Simulation summary

L12 CrPt$_{3}$, (311)-oriented surface, film 4.7 angstroms in thickness | PBEsol+DMFT | theoretical E$_{g}$: 0.00 eV
Pb4Cd2S3Se3 (C2/m) | GGA-PBEsol | theoretical E$_{g}$: 0.25 eV
AgCu2Al4 (Fmm2) | HSE | theoretical E$_{g}$: 0.00 eV
demicheleite-(Cl) (BiSCl) (Pnma) | HSE06@PBE | theoretical E$_{g}$: 2.49 eV; vs experiment: band gap 1.89 eV (SbSI type)
LiAlS2 (I-42d) | BEEF-vdW | theoretical E$_{g}$: 3.85 eV
tetragonal MoP (I4$_{1}$md), (110)-oriented surface, film 7.9 angstroms in thickness | HSE | theoretical E$_{g}$: 0.00 eV; vs experiment: bulk MoP (P-6m2): band gap 0 eV (a metal, no gap)
orthorhombic PdNiTe (Pnma), (010)-oriented surface, film 9.4 angstroms in thickness | HSE | theoretical E$_{g}$: 0.00 eV
PtN2, (001) film, about 12 Å thick | GGA-PBEsol | theoretical E$_{g}$: 0.00 eV
rhombohedral Te$_{2}$As$_{2}$Se (R$\bar{3}$m), 2D sheet, 1 layer thick | HSE06+D3 | theoretical E$_{g}$: 1.19 eV; vs experiment: bulk Te2As2Se (amorphous): optical gap 1.2 eV (absorption gap extrapolated to 0 K)
hexagonal Zr$_{3}$Pt$_{2}$AuAl$_{3}$ (P$\bar{6}$2m), (10$\bar{1}$0)-oriented surface, film 17.7 angstroms in thickness | HSE | theoretical E$_{g}$: 0.00 eV
tetragonal Mn$_{2}$AlSi (P4/mmm), (110)-oriented surface, film 8.1 angstroms in thickness | HISS | theoretical E$_{g}$: 0.00 eV
Hf$_{2}$AlB$_{6}$, (10$\bar{1}$0)-oriented film, t$_{film}$ ≈ 9 Å, surface ∥ parent {11-20}_hex, Ti replacing the outermost Hf | HSEsol+SOC | theoretical E$_{g}$: 0.00 eV
RaCd2P2 (I4/mmm), (100) surface, 8.5 Å film | GGA-PBEsol | theoretical E$_{g}$: 0.00 eV
monoclinic Ba$_{3}$Au$_{4}$Cu$_{2}$ (C2/m) | HSE | theoretical E$_{g}$: 0.00 eV
triclinic ScSeS (P$\bar{1}$), (100)-oriented surface, film 3.7 angstroms in thickness | HSE12 | theoretical E$_{g}$: 1.78 eV
TiPt$_{2}$, (010)-oriented film, thickness: approx. 8 Å | WC | theoretical E$_{g}$: 0.00 eV
orthorhombic Hf$_{5}$ZrRu$_{6}$ (Cmmm) | HSE | theoretical E$_{g}$: 0.00 eV
monoclinic ordered Sr$_{0.75}$Ca$_{0.25}$ZrN$_{2}$ (C2/m) | HSE03+SOC | theoretical E$_{g}$: 0.00 eV
trigonal Hf$_{2}$CN$_{4}$ (P$\bar{3}$m1), (11$\bar{2}$0)-oriented surface, film 3.5 angstroms in thickness | r²SCAN | theoretical E$_{g}$: 1.91 eV
tetragonal ordered Mg$_{0.5}$Hg$_{0.5}$Te (I$\bar{4}$2d), (110)-oriented surface, film 9.1 angstroms in thickness | HISS | theoretical E$_{g}$: 2.50 eV
orthorhombic Hf$_{5}$TaRu$_{6}$ (Immm), (001)-oriented surface, film 20.3 angstroms in thickness | HSE | theoretical E$_{g}$: 0.00 eV
tetragonal ordered Pb$_{5}$MgTe$_{1.5}$Se$_{3}$S$_{1.5}$ (I4/mmm) | N12 | theoretical E$_{g}$: 0.26 eV
monoclinic VPdAu (C2/c) | HSE | theoretical E$_{g}$: 0.00 eV
tetragonal RhPt$_{2}$Ni$_{5}$ (I4/mmm) | HISS | theoretical E$_{g}$: 0.00 eV